Simulation summary

A sheet of InS (on the lattice of InSe) was studied in LDA (VWN), where its calculated band gap equals 1.7 eV. Within r²SCAN, KCO2 in Pbam, no. 55 (+3% shear strain between [010] and [001]) is found to have a calculated band gap of 3.2 eV. When SiC (6-layer polytype, P63mc) is measured, the band gap is 3.02 eV (an indirect gap, less the exciton's binding energy, at 4.2 K, by photoluminescence). 10H-SiC in P3m1 was studied in WC, where its calculated band gap equals 1.9 eV. Within PBE0@PBE, CdZn2O3 in Imm2, no. 44 is found to have a calculated band gap of 2.4 eV. Within GGA-PBE, Cd2Sn4S3Se3 in P2/m, no. 10 (+1% biaxial strain in the (100) plane) (remark: doubtful: so small a gap may close between the k-points) is found to have a calculated band gap of 0.0 eV. BaPbZr2O6 in Cm (-2.25% biaxial strain in the (100) plane, other dimensions held) was studied in HSE06@PBE, where its calculated band gap equals 5.2 eV. In the lab, YIn3 (Pm-3m) shows a band gap of 0 eV (a metal, no gap). AuCu3-type YIn3 in Pm-3m was studied in vdW-DF-cx, where its calculated band gap equals 0.0 eV. Within LAK, PbGe9 in Imm2, no. 44 (-3% uniaxial strain along [100]) is found to have a calculated band gap of 0.0 eV. Within HSE06@PBE, a sheet of SnGeBi4Te8 (+3.6% biaxial strain in its plane) is found to have a calculated band gap of 0.8 eV. Within r2SCAN+D3(BJ), Cs2CaH2Cl2 in P4/mmm, no. 123 is found to have a calculated band gap of 4.3 eV. GaAlAsBi in Pmm2 was studied in PBEsol0 (remark: doubtful: the k-mesh, or the interpolation on it, may be too coarse), where its calculated band gap equals 0.6 eV. LiCuPbN2 in P-4m2, no. 115 was studied in LAK, where its calculated band gap equals 0.0 eV. Y2InGaO6 in P-6m2, no. 187 (-0.5% biaxial strain in the (10-10) plane) was studied in GGA-PBEsol, where its calculated band gap equals 2.3 eV. Within HSE06@PBE, Zn2HfSnO6 in R3 (+1% uniaxial strain along [11-20]) is found to have a calculated band gap of 4.5 eV. As measured, Ga0.2In0.8N (alloy, P63mc) has a band gap of 0.98 eV (film, 10 K, photoluminescence). In4GaN5 in R3m was studied in GGA-PBEsol, where its calculated band gap equals 0.0 eV. Experiment gives unstrained CaTa2O6 (phase not stated) a band gap of 4.0 eV. CaTa2O6 in P42/mnm, no. 136 (+2.4% biaxial strain in the (100) plane) was studied in PBE0@PBE (remark: doubtful: the k-points may have missed a band edge, or a crossing of bands), where its calculated band gap equals 5.0 eV. When WMoS2Se2 (alloy, P63/mmc) is measured, the optical gap is 1.74 eV (nanostructure, UV-Vis absorbance). Within PBE+D3(BJ), WMoS2Se2 in P3m1 is found to have a calculated band gap of 0.6 eV. RbO4Cl in F-43m, no. 216 was studied in GW (G0W0 from PBE), where its calculated band gap equals 8.4 eV. CaHfPd7Hg3 in Pm, no. 6 was studied in GGA-PBEsol, where its calculated band gap equals 0.0 eV. In2PAs in Pmn21, no. 31 (+0.5% uniaxial strain along [100]) was studied in r2SCAN+rVV10, where its calculated band gap equals 0.3 eV. Within LAK, LaYAl2O6 in P4/mmm is found to have a calculated band gap of 3.8 eV. TlGa2P3 in I-4m2, no. 119 was studied in DFT-LDA, where its calculated band gap equals 0.6 eV. RbFeBr4 in P4/mmm, no. 123 was studied in HSE, where its calculated band gap equals 1.8 eV. Within r2SCAN+rVV10, Sr2SO in P4/mmm, no. 123 (on the lattice of Ba2SO) is found to have a calculated band gap of 2.6 eV.